DFT results

Within HSE06, magnesium orthosilicate (P-3m1) is found to have a lattice parameter a of 5.947 angstrom and a cell length c of 4.775 angstrom.

Within HSE06, MoPd2Ge3 (Pmc2_1) is found to have a near-Fermi-level density of states (DOS, window half-width ≈ 0.4 eV) of 0.237 states/eV per atom.

The (110) surface of Ba2Cd (I4/mmm) (8.9 Å film) was studied in r²SCAN+SOC, where its specific surface energy equals 0.39 J/m².

Sr substituting for Ba (4-fold site) in Ba3YSb3 (C2/c) (1 in 12) was studied in HSE06, where its ΔE_sub equals 0.15 eV.

a (100)-oriented CoPd2 surface (C2/m) (9.7 Å thick film) was studied in HSE06, where its E_vac − EF equals 4.46 eV.

Within SCAN+rVV10, a neutral Ba interstitial in BaMg2Ag4Zn (R-3m) (32-atom cell) is found to have a near-Fermi-level density of states (DOS, window half-width ≈ 0.4 eV) of 0.409 states/eV per atom.

An atomically thin sheet of AsP was studied in GAM, where its E_vac − E_VBM equals 5.77 eV.

Within r2SCAN, RuAlGa (Fdd2) is found to have an average volume per atom of 13.8 Å^3/atom.

A neutral Cu interstitial in MnSb4Se7 (C2/m) (36-atom cell) was studied in r2SCAN (remark: not the ground state), where its maximum atomic displacement in the host lattice equals 0.454 angstrom.

CuAlSeS (P-4) was studied in PBEsol, where its enthalpy of formation equals -0.71 eV atom⁻¹.

Within r2SCAN, the neutral Al vacancy (V_Al) (site 1 of 3) in zirconium trialuminide (C2/m) (simulation box of 32 atoms) is found to have an average outward displacement of the defect's nearest neighbors of -0.016 angstrom and a maximum atomic displacement in the host lattice of 0.048 angstrom.

In experiments on undoped TiO2 (phase not stated), the band gap is 3.2 eV (bulk). Within HSE06, Sb replacing Ti (Sb_Ti) in ramsdellite titania (Pnma) (Sb doping level: 6.25%) is found to have a computed largest gap near EF of 2.982 eV, a computed E_LUMO − E_HOMO of 1.218 eV, a net magnetic moment of the simulation cell (spin only) of 1 μ_B and a maximum atom-resolved spin moment of 0.346 μ_B.

Within r2SCAN, Ca2RhAl (R3m) (remark: doubtful) is found to have a Fermi velocity averaged over the Fermi surface of 4.604 10⁵ m/s.

A neutral O interstitial (O_i) in TiMo3Se7Te (P1) (24-site supercell, all Δμ = 0 relative to the elemental phases) was studied in HSE06 (remark: doubtful: it includes the strain energy of another functional's geometry), where its E_f equals -1.10 eV.

a (10-10)-oriented YZn2Ga surface (P6_3/mmc) (7.4 Å thick film) was studied in PBEsol, where its computed energy band gap equals 0.00 eV.

Within r²SCAN-L, Br replacing C (Br_C) (site 5 of 5) in silicon carbide (P3m1) (1/20 substitution) is found to have a ΔE_sub of 6.16 eV.

Within r²SCAN+SOC, a (100)-oriented La2Ru2Al surface (Immm) (8.0 Å thick film) (remark: doubtful: it includes the strain energy of another functional's geometry) is found to have a specific surface energy of 1.08 J/m².

Within r²SCAN+rVV10, a (010)-oriented La3Pt2NiZnSn2 surface (Amm2) (6.5 Å thick film) is found to have a specific surface energy of 1.23 J/m².

A neutral Ag vacancy in BaSrPdAg (F-43m) (32-atom cell) was studied in PBEsol, where its near-Fermi-level density of states (DOS, window half-width ≈ 0.4 eV) equals 0.545 states/eV per atom.

Within PBEsol, a (11-20)-oriented Cs4HgP2 surface (R-3m) (9.2 Å thick film) is found to have a specific surface energy of 0.24 J/m².

Within AM05, a neutral C-on-N antisite (C_N) (next to 4 Ta) in Ta3NbC2N2 (P3m1) (simulation box of 32 atoms) is found to have a near-Fermi-level density of states (DOS, window half-width ≈ 0.4 eV) of 0.578 states/eV per atom.

Within r²SCAN+SOC, the (100) surface of Hf4NbC5 (I4/m) (3.6 Å film) is found to have a near-Fermi-level density of states (DOS, window half-width ≈ 0.2 eV) of 0.489 states/eV per atom.

Measurements on Lu2Si2O7 (C2/m) find an optical gap of 7.15 eV (10 K, exciton peak in synchrotron VUV luminescence excitation). lutetium pyrosilicate (P4_12_12) was studied in r2SCAN, where its computed largest gap near EF equals 5.877 eV and its computed E_LUMO − E_HOMO equals 5.877 eV.

Sn replacing Sb (Sn_Sb) (site 2 of 3) in In5As2Sb3 (Cm) (1/9 substitution) was studied in r²SCAN+rVV10, where its ΔE_sub equals 0.87 eV.